Simulation summary

Zn<sub>3</sub>Hg<sub>3</sub>Mg<sub>2</sub>S<sub>8</sub> (P3m1, No. 156) by DFT (r2SCAN) (remark: without LO-TO splitting) -> highest zone-center phonon 398 cm-1
Ti<sub>7</sub>Ge (Pm-3, No. 200) by hybrid DFT (HSE06) (remark: without LO-TO splitting) -> highest zone-center phonon 321 cm-1
K<sub>3</sub>CsFr<sub>2</sub>Br<sub>6</sub> (C2/m, No. 12) by DFT (r2SCAN) (remark: without LO-TO splitting) -> highest zone-center phonon 117 cm-1
ZnGePAs (R3m, No. 160), at 4 GPa by PET-OMat-S (machine-learned potential) (remark: without LO-TO splitting) -> highest zone-center phonon 378 cm-1
InLiSe<sub>2</sub> (P-4m2, No. 115) by DFT (PBEsol) (remark: without LO-TO splitting) -> highest zone-center phonon 354 cm-1
AsSeCl (P3m1), at 3 GPa by r2SCAN+D3(BJ) (remark: without LO-TO splitting) -> highest zone-center phonon 291 cm-1
In<sub>2</sub>MgSeS<sub>2</sub>Te (P1, No. 1), using the MgGa<sub>2</sub>SeS<sub>2</sub>Te cell parameters by DFT (r2SCAN) (remark: without LO-TO splitting) -> highest zone-center phonon 377 cm-1
Mg<sub>2</sub>Zn<sub>2</sub>SeTe<sub>3</sub> (R3m, No. 160) by DFT (PBEsol) (remark: without LO-TO splitting) -> highest zone-center phonon 288 cm-1
RhMoV<sub>2</sub> (Fm-3m, No. 225) by DFT (r2SCAN) (remark: without LO-TO splitting) -> highest zone-center phonon 236 cm-1
BiIn<sub>2</sub>LaTe<sub>4</sub> (P2/m, No. 10) by SevenNet-l3i5 (machine-learned potential) (remark: without LO-TO splitting) -> highest zone-center phonon 112 cm-1
SnBa<sub>2</sub>OS<sub>3</sub> (Immm, No. 71) by MACE-MPA-0 (machine-learned potential) (remark: without LO-TO splitting) -> highest zone-center phonon 352 cm-1
AlAgMg<sub>2</sub>S<sub>4</sub> (I-42m, No. 121) by DFT (PBEsol) (remark: without LO-TO splitting) -> highest zone-center phonon 430 cm-1
AlInTe<sub>3</sub> (Cmc2<sub>1</sub>, No. 36) by r2SCAN+D3(BJ) (remark: without LO-TO splitting) -> highest zone-center phonon 344 cm-1
HfMg<sub>6</sub>O<sub>8</sub> (Fm-3m, No. 225) by r2SCAN+D3(BJ) (remark: without LO-TO splitting) -> highest zone-center phonon 703 cm-1
Zn<sub>2</sub>Y (P-62m, No. 189) by SevenNet-0 (machine-learned potential) (remark: without LO-TO splitting) -> highest zone-center phonon 171 cm-1
Al<sub>2</sub>GaP<sub>2</sub>Sb (I-4m2, No. 119), at 2 GPa by DFT (r2SCAN) (remark: without LO-TO splitting) -> highest zone-center phonon 433 cm-1
VZrCrRu (P4mm) by DFT (PBEsol) (remark: without LO-TO splitting) -> highest zone-center phonon 310 cm-1
SrNa<sub>4</sub>As<sub>2</sub> (R-3m, No. 166) by MACE-MPA-0 (machine-learned potential) (remark: without LO-TO splitting) -> highest zone-center phonon 227 cm-1
wurtz-stannite ZnCu<sub>2</sub>SiS<sub>4</sub>, biaxial ε<sub>∥</sub> = -1.5%, (001) plane by DFT (r2SCAN) (remark: without LO-TO splitting) -> highest zone-center phonon 530 cm-1
Ca<sub>2</sub>NaKF<sub>2</sub>Br<sub>4</sub> (Amm2, No. 38) by DFT (PBEsol) (remark: without LO-TO splitting) -> highest zone-center phonon 430 cm-1
CsBr (P6<sub>3</sub>/mmc, No. 194), using the CsI cell parameters by DFT (PBEsol) (remark: without LO-TO splitting) -> highest zone-center phonon 66 cm-1 [measured: unstrained CsBr (Pm-3m): highest zone-centre phonon = 76.39 cm⁻¹ (measured phonon dispersion)]
AlGa<sub>3</sub>As<sub>4</sub> (Pmm2, No. 25) by DFT (r2SCAN) (remark: without LO-TO splitting) -> highest zone-center phonon 369 cm-1
Ga<sub>2</sub>ScLa (P4/mmm, No. 123) by PET-OMat-S (machine-learned potential) (remark: without LO-TO splitting) -> highest zone-center phonon 192 cm-1
CuInGa4Se8 (P-42m) by PET-OMAD-S (machine-learned potential) (remark: without LO-TO splitting) -> highest zone-center phonon 275 cm-1